Crystal, Space group, System, Theory, Remark, Result, expt.
Al2PAs, R3m, -, HSE06@PBE, -, calculated band gap 2.05 eV, -
ordered VSe0.5S0.5, #187, -, PBEsol+SOC, -, density of states within about 0.2 eV of the Fermi level 0.855 states/eV per atom; mean Fermi velocity 3.069 10⁵ m/s, -
ilmenite-type LiNbO3, R-3, -, WC, without LO-TO splitting, highest zone-center phonon frequency 769 cm⁻¹, "highest zone-centre phonon 738 cm⁻¹ (powder, Raman scattering)"
monoclinic CuF2, P21/c, -, SCAN, not the ground state, largest spin moment on one atom 0.814 μB, "ordered moment 0.75 μB (for Cu, at 1.9 K, by neutron diffraction, on a powder)"
Cu2NiSn, Pmmn, -, DFT (PBE), -, density of states within about 0.2 eV of the Fermi level 0.464 states/eV per atom, -
Th2N2BrCl, P21/m, -3% biaxial strain in the (001) plane, r2SCAN meta-GGA, -, calculated band gap 2.72 eV, -
Rb4SnS4, #215, -, PET-MAD-S 1.6 (machine-learned potential), -, bulk modulus 17 GPa, -
alabandite (manganese sulfide), -, -, rev-vdW-DF2, not the ground state, density of states within about 0.2 eV of the Fermi level 0.620 states/eV per atom; mean Fermi velocity 5.467 10⁵ m/s; spin polarisation near the Fermi level -19.05 %; largest spin moment on one atom 3.920 μB, "ordered moment 5 μB (α, for Mn, low temperature, neutron diffraction)"
PdPtSi2, Pmn21, +3% biaxial strain in the (001) plane, DFT (PBE), -, "density of states within about 0.2 eV of the Fermi level 0.245 states/eV per atom; energy relative to the unstrained cell 17.75 meV/atom; mean in-plane stress, positive in tension 6.193 GPa", -
rutile tin dioxide, -, -, rSCAN, doubtful: it includes the strain energy of another functional's geometry, energy relative to the C2221 structure -479.0 meV/atom, -
GST124, #166, ε_biax = +1% in the (0001) plane, DFT (PBEsol), -, volume 29.1 Å³ per atom, -
TiWCN, #160, -, PET-OMat-S (machine-learned potential), -, shear modulus (Hill average) 134.7 GPa; Young's modulus (Hill average) 350.2 GPa; elastic constant C11 473.5 GPa; elastic constant C12 197.3 GPa; elastic constant C13 204.1 GPa; elastic constant C33 470.3 GPa, -
platinum, #225, -, PW91, -, density of states within about 0.2 eV of the Fermi level 1.899 states/eV per atom; mean Fermi velocity 3.988 10⁵ m/s, -
HfNiTi2Si4, #123, -, optB88-vdW, -, density of states within about 0.2 eV of the Fermi level 0.590 states/eV per atom, -
ordered In0.75Al0.25As, #25, -, r²SCAN+D3(BJ), -, calculated smallest direct gap 0.693 eV, -
wurtzite gallium arsenide, -, -, PW91, -, volume 23.7 Å³ per atom, GaAs (F-43m): volume 22.59 Å³/atom (diffraction)